Calculated properties

| crystal | space group | case | method | remark | theoretical energy band gap [eV] | experimental value |
|---|---|---|---|---|---|---|
| Pd-Al compound PdAl | - | (110) thin film, roughly 9 Å in thickness, outermost Al sites occupied by Mg | PBEsol | - | 0.00 | - |
| ordered CdS0.5Se0.5 | Pmn21 | - | HSE06@PBE | - | 1.75 | - |
| LaCoSi (lanthanum cobalt silicide) | P4/nmm | (100) surface plane, thickness t = 10.1 Å | LDA | - | 0.00 | - |
| CdMnTe2 (cadmium manganese telluride) | P-3m1 | (10-10) surface plane, thickness t = 7.3 Å | PBE | not the ground state | 0.00 | bulk CdMnTe2 (alloy, F-43m): band gap 2.1 eV (293 K, optical absorption edge) |
| AlInGa4Se3S3 | Cm | - | HSE06@PBE | - | 1.92 | - |
| hexagonal germanium oxide | - | - | GW (G0W0@PBEsol) | - | 5.72 | band gap 6.6 eV (hexagonal, quartz type) |
| YInO3 | R32 | - | HSE06@PBE | - | 4.17 | YInO3 (P63cm): band gap 3.8 eV (powder, diffuse reflectance edge) |
| SnSSe | Pmn21 | - | optB88-vdW | - | 0.49 | SnSSe (alloy, P-3m1): band gap 1.59 eV (nanostructure, diffuse reflectance) |
| ordered Ba0.5Sr0.5F2 | P4/mmm | - | SCAN | - | 7.07 | - |
| Ti2WMoS8 (titanium tungsten molybdenum sulfide) | Pmm2 | - | LDA | - | 0.00 | - |
| K6ZnSe4 | P63mc | - | PBE0 | - | 3.21 | - |
| BST 50/50 (BaSrTi2O6) | I4mm | - | PBE0 | - | 4.05 | Ba0.5Sr0.5TiO3 (alloy, Pm-3m): optical gap 3.05 eV (film, spin-coated at 5500 rpm on Si, annealed at 850 C, Tauc plot from reflectance) |
| polar orthorhombic zirconium oxide | - | (100) surface plane, thickness t = 8.0 Å | PBE | doubtful: the cells may differ in a second way, such as a distortion that only some of them made, so their differences needn't come from the stated change | 3.70 | bulk ZrO2 (phase not stated): band gap 5.8 eV (indirect) |
| WGeSi | C2/m | - | PBE | - | 0.00 | - |
| GdSc4In3O12 (gadolinium scandium indium oxide) | P3m1 | - | B3LYP | - | 2.81 | - |
| Sc2InN3 | P4/mmm | - | r2SCAN+rVV10 | - | 0.64 | - |